Simulation summary

According to PET-OMat-S (machine-learned potential), Nb4CN3 (Pm-3m, cubic) (remark: without LO-TO splitting) has a maximum zone-center phonon frequency (no LO-TO splitting) of 506 1/cm.

According to PET-MAD-S 1.6 (machine-learned potential), ordered Sn0.1Ge0.7Si0.2 (R3m, rhombohedral) (remark: without LO-TO splitting) has a maximum zone-center phonon frequency (no LO-TO splitting) of 453 1/cm.

According to PBEsol, BAlAsBi (R3m) (remark: without LO-TO splitting) has a maximum zone-center phonon frequency (no LO-TO splitting) of 600 1/cm.

According to PBEsol, KMgP (P4/nmm, tetragonal) ((110) plane strained biaxially by -4.5%) (remark: without LO-TO splitting) has a maximum zone-center phonon frequency (no LO-TO splitting) of 355 1/cm.

According to PET-OMAD-S (machine-learned potential), GaInBN3 (P3m1) (remark: without LO-TO splitting) has a maximum zone-center phonon frequency (no LO-TO splitting) of 1176 1/cm.

At the PET-OMAD-S (machine-learned potential) level, Cd3Hg3SSe5 (P3m1, trigonal) (remark: without LO-TO splitting) shows a maximum zone-center phonon frequency (no LO-TO splitting) of 252 1/cm.

According to PBEsol, tetragonal PbTiO3 (P4mm) (+1.6% uniaxial strain along [110]) (remark: without LO-TO splitting) has a maximum zone-center phonon frequency (no LO-TO splitting) of 629 1/cm. Experiment gives unstrained PbTiO3 (tetragonal perovskite, P4mm) a highest zone-centre phonon of 626.8 cm⁻¹ (ceramic, 300 K, unpolarised Raman).

According to MACE-MPA-0 (machine-learned potential), TiAlCu2 (P4mm, tetragonal) (remark: without LO-TO splitting) has a maximum zone-center phonon frequency (no LO-TO splitting) of 293 1/cm.

According to PET-MAD-S 1.6 (machine-learned potential), MgHgS2 (R3m) (-3% biaxial strain in the (0001) plane) (remark: without LO-TO splitting) has a maximum zone-center phonon frequency (no LO-TO splitting) of 349 1/cm.

At the PBEsol level, RuPt2Ni (P4/mmm, tetragonal) (remark: without LO-TO splitting) shows a maximum zone-center phonon frequency (no LO-TO splitting) of 223 1/cm.

According to PET-OMat-S (machine-learned potential), PtNi2RuAl2 (P4mm, tetragonal) (remark: without LO-TO splitting) has a maximum zone-center phonon frequency (no LO-TO splitting) of 335 1/cm.

According to PBE, Ba2ZrPbO6 (P4/mmm, tetragonal) (remark: without LO-TO splitting) has a maximum zone-center phonon frequency (no LO-TO splitting) of 695 1/cm.

According to PET-MAD-S 1.6+D3(BJ) (machine-learned potential), HTaO3 (R-3) (remark: doubtful: it relaxed to a cell whose proportions differ from the given one's by over 8%; without LO-TO splitting) has a maximum zone-center phonon frequency (no LO-TO splitting) of 1362 1/cm.

At the PBEsol level, Ge3SSe2 (Immm, orthorhombic) (remark: without LO-TO splitting) shows a maximum zone-center phonon frequency (no LO-TO splitting) of 190 1/cm.

According to MACE-MPA-0 (machine-learned potential), SrCdRuO4 (I4mm, tetragonal) (remark: without LO-TO splitting) has a maximum zone-center phonon frequency (no LO-TO splitting) of 684 1/cm.

According to PBEsol, InGaAlP3 (P3m1, trigonal) (remark: without LO-TO splitting) has a maximum zone-center phonon frequency (no LO-TO splitting) of 435 1/cm.